Simulation summary

[r²SCAN] PbZnSeTe [Cc], on the lattice of CdZnSeTe (remark: without LO-TO splitting): maximum zone-center phonon frequency (no LO-TO splitting) = 232 cm-1
[PET-OMat-S+D3(BJ) (machine-learned potential)] AuAlS2 [I-42d, tetragonal] (remark: without LO-TO splitting): maximum zone-center phonon frequency (no LO-TO splitting) = 453 cm-1
[r²SCAN] Mg4ZnS3Se2 [R3m], +0.5% biaxial strain in the (0001) plane (remark: without LO-TO splitting): maximum zone-center phonon frequency (no LO-TO splitting) = 399 cm-1
[PET-OMat-S (machine-learned potential)] Sr2N2H [C2/c, monoclinic] (remark: without LO-TO splitting): maximum zone-center phonon frequency (no LO-TO splitting) = 1251 cm-1
[r²SCAN] BaCaSnSb2 [Cmc2_1, orthorhombic], in the unit cell of BaCaZnSb2 (remark: without LO-TO splitting): maximum zone-center phonon frequency (no LO-TO splitting) = 229 cm-1
[GGA-PBEsol] monoclinic Sc2O3, +1.5% strain along [001], no Poisson relaxation (remark: without LO-TO splitting): maximum zone-center phonon frequency (no LO-TO splitting) = 659 cm-1 [lab value: unstrained Sc2O3 (Ia-3): highest zone-centre phonon = 669 cm⁻¹ (powder, Raman)]
[GGA-PBEsol] Cu2SnO2 [C2/c, monoclinic] (remark: without LO-TO splitting): maximum zone-center phonon frequency (no LO-TO splitting) = 577 cm-1
[r²SCAN] Li3InAl2S6 [I-4, tetragonal] (remark: without LO-TO splitting): maximum zone-center phonon frequency (no LO-TO splitting) = 482 cm-1
[HSE06] Ti4RuCu [P4/mmm, tetragonal] (remark: without LO-TO splitting): maximum zone-center phonon frequency (no LO-TO splitting) = 344 cm-1
[r²SCAN] Li2YScSeS3 [Pm, monoclinic] (remark: without LO-TO splitting): maximum zone-center phonon frequency (no LO-TO splitting) = 334 cm-1
[r²SCAN] Ga5Al2As4Sb3 [R3m, rhombohedral], (10-10) biaxial strain, ε = -1.5% (remark: without LO-TO splitting): maximum zone-center phonon frequency (no LO-TO splitting) = 382 cm-1
[LDA] alpha-quartz GeO2, +3% (0001) biaxial strain, out-of-plane dimension fixed (remark: without LO-TO splitting): maximum zone-center phonon frequency (no LO-TO splitting) = 870 cm-1 [lab value: unstrained GeO2 (P3121): highest zone-centre phonon = 960 cm⁻¹ (Raman)]